First-principles data

Calculations on Li<sub>3</sub>NbO<sub>4</sub> (trilithium niobate) (#139) with DFT-PBEsol yield an atomic volume of 8.9 A^3/atom. Experiment gives Li3NbO4 (C2/m) a volume of 9.39 Å³/atom (20 K, diffraction).